Simulation summary

InSbS₃ (No. 31) by HSE06+D3(BJ) → computed min. direct gap 1.416 eV
Sr5MgS6 (C2/m) by DD-r2SCANH → computed min. direct gap 4.839 eV
Ba2SeH2 (P-3m1) by PBE0-1/3 → computed min. direct gap 4.582 eV
Ga5AlP5As (P3m1) by r2SCAN+rVV10 → computed min. direct gap 1.609 eV
BeZn₄Se₃Te₂ (No. 44), uniaxial strain ε = -0.5% along [010] by RS-DDH → computed min. direct gap 2.280 eV
ZnGeN₂ (No. 166), +2% equibiaxial strain in (101̄0) by HSE06 → computed min. direct gap 1.962 eV [observed: unstrained ZnGeN2 (beta-NaFeO2-type orthorhombic, Pna21): band gap = 3.4 eV (powder, UV-vis diffuse reflectance)]
Zn₂ZrO₄ (No. 55) by HSE06 → computed min. direct gap 4.487 eV
ScGaAl₂N₄ (No. 111), +1.5% equibiaxial strain in (001) by LDA → computed min. direct gap 3.242 eV
Au₂ZnCl₄ (No. 121) by HSE06 → computed min. direct gap 2.366 eV, reciprocal of the direction-averaged inverse hole effective mass 1.150 m_e
Ag3SnF7 (Cm) by PBEsol → computed min. direct gap 0.704 eV
Be₄Te₃O (No. 215) by HSE06 → computed min. direct gap 0.557 eV, reciprocal of the direction-averaged inverse hole effective mass 0.339 m_e
CaF₂ (No. 225), uniaxial strain ε = +1% along [110] by HSE06 → computed min. direct gap 9.673 eV [observed: unstrained CaF2 (fluorite, Fm-3m): smallest direct gap = 11.7 eV (single crystal, Γ15-Γ1 interband transition, above exciton peak, reflection spectra)]
Al2BP3 (P3m1) by PBEsol → computed min. direct gap 1.199 eV
CdPbSSe (No. 160) by mBEEF → computed min. direct gap 1.712 eV
CaYNO (P4/mmm) by TPSS → computed min. direct gap 0.781 eV
half-Heusler NbIrGe, +3% uniaxial deformation along [111], cell otherwise fixed by WC → computed min. direct gap 1.025 eV
In3AlP3Sb (Pmm2), +1% biaxial strain in the (100) plane by revTPSS → computed min. direct gap 0.452 eV
Ca₂AsH (No. 164) by SCAN+rVV10 → computed min. direct gap 1.075 eV
Sn₂ZrF₈ (No. 12), +2.4% equibiaxial strain in (001) by DD-RSH-CAM → computed min. direct gap 7.125 eV
Pb₅HgS₆ (No. 164) by HSE06 → computed min. direct gap 0.980 eV, reciprocal of the direction-averaged inverse hole effective mass 0.260 m_e
wurtzite BeSe, +3% equibiaxial strain in (112̄0), other strain components zero by DD-r2SCANH → computed min. direct gap 5.246 eV [observed: unstrained BeSe (zincblende, F-43m): smallest direct gap = 5.5 eV (direct gap at zone centre)]
K2CoO2F (P-3m1) by r2SCAN+rVV10 → computed min. direct gap 1.874 eV
Rb2Na2SeTe (P4mm), on the lattice of K2Na2SeTe by r2SCAN → computed min. direct gap 2.682 eV
Cs₂AgGaCl₆ (No. 225) by GW (G0W0@r2SCAN) → computed min. direct gap 2.995 eV
SrS₂ (No. 71) by r2SCAN → computed min. direct gap 1.898 eV
ordered In₀.₆Al₀.₄P (No. 119) by PBEsol+D3 → computed min. direct gap 1.242 eV [observed: In0.6Al0.4P (alloy, P63mc): band gap = 2.23 eV (nanostructure, 300 K, photoluminescence)]
Cd₂Zn₃S₂Se₃ (No. 44) by r2SCAN+rVV10 → computed min. direct gap 1.433 eV
In₃Al₂AsSb₄ (No. 160) by HSE12 → computed min. direct gap 0.539 eV
GaAl₂N₂P (No. 8) by LAK → computed min. direct gap 0.900 eV
MgCdSeS (Pmm2), -2.25% biaxial strain in the (001) plane by HSE03 → computed min. direct gap 1.606 eV, E_strained − E_unstrained 9.365 meV/atom, avg. in-plane stress (+ = tension) -3.340 GPa
NaYSeTe (I212121), -0.8% biaxial strain in the (001) plane by HSE06 → computed min. direct gap 3.267 eV
ordered GeS₀.₅Te₀.₅ (No. 8), +1.5% equibiaxial strain in (100), other strain components zero by HSE06 → computed min. direct gap 1.174 eV, E_strained − E_unstrained 3.590 meV/atom, avg. in-plane stress (+ = tension) 1.663 GPa